DFT results

DFT-PBE predicts that ScCrHfO5 (Cc) has a calculated bandgap of 1.65 eV.

DFT-HSE06 predicts that rhombohedral rubidium lanthanum oxide (Rb2La4O7) (R3m, No. 160) has a calculated bandgap of 4.27 eV.

DFT-HSE06 gives tetragonal Lu2Sr3O2F8 (I4/mmm, No. 139) a calculated bandgap of 6.01 eV.

Experimentally, BiI3 (R-3) has an optical gap of 1.68 eV (UV-Vis). DFT-HSE06 predicts that rhombohedral BiI3 (R-3, No. 148) has a calculated bandgap of 3.08 eV.